Computed values

Task: estimate the SG4 result for ordered ZnS0.5Se0.5 (P-4m2).
Answer: volume per atom 20.7 A^3/atom

Task: estimate the HSE06 result for ZrTaV4 (F-43m).
Answer: volume per atom 15.4 A^3/atom

Task: estimate the PBEsol result for In2NSb (R3m).
Answer: formation energy per atom 0.15 eV per atom

Q: What does HSE12+SOC give for Cu2HgGeTeS2Se (Cm)?
A: The calculated E_gap is 0.95 eV.

Q: What does PBEsol give for Cu2CdSnSe3Te (Cm) ((010) in-plane biaxial strain of -1%)?
A: The E(ε) − E(0) is 1.532 meV/atom and the average in-plane normal stress (+ tensile, − compressive) is -0.949 GPa.

Task: estimate the HSE06 result for GeO2 (C2).
Answer: calculated E_gap 5.64 eV
As measured, GeO2 (rutile, P42/mnm) has a band gap of 4.68 eV.

Q: What does mBEEF give for Pb2SnSSe2 (Imm2)?
A: The CBM effective mass is 0.16 m₀.

Q: What does SevenNet-l3i5 (machine-learned potential) give for Na2Se5 (C2/m) (on the lattice of Na2Te5) (remark: without LO-TO splitting)?
A: The highest phonon wavenumber at q = 0 (without LO–TO splitting) is 261 1/cm.

Task: estimate the HSE06 result for hcp Ag (P63/mmc) (+1% biaxial strain in the (11-20) plane).
Answer: volume per atom 18.0 A^3/atom
Measurements on unstrained Ag (P63/mmc) find a volume of 17.81 Å³/atom (diffraction).

Q: What does WC give for intermetallic NaLaYAg (P4mm)?
A: The calculated E_gap is 0.00 eV.

Task: estimate the rVV10 result for the magnesium manganese silicide MgMnSi (P4/nmm) (remark: not the ground state).
Answer: bulk elastic modulus 95 GPa

Task: estimate the AM05 result for the calcium lithium arsenide CaLi2As2 (P-3m1) (remark: doubtful: it includes the strain energy of another functional's geometry).
Answer: formation energy per atom -0.53 eV per atom